First-principles data

At the GGA-PBEsol level, Al1 As1 P1 Y1 (space group P3m1) shows a volume of 26.4 Å³/atom.

According to r²SCAN, Ag1 S1 Sb1 (space group C2/m) (at 1.5 GPa) has a volume of 23.4 Å³/atom.

At the HSE level, Ni2 W1 (space group Immm) shows a transverse speed of sound in a polycrystal of 2.901 km/s and an elastic Debye temperature of 422.1 K.

At the DD-r²SCANH level, 2H beta-CuCNS (+1.8% shear strain between [0001] and [1-100]) shows a calculated band gap of 3.82 eV. When unstrained CuCNS (P63mc) is measured, the band gap is 3.6 eV.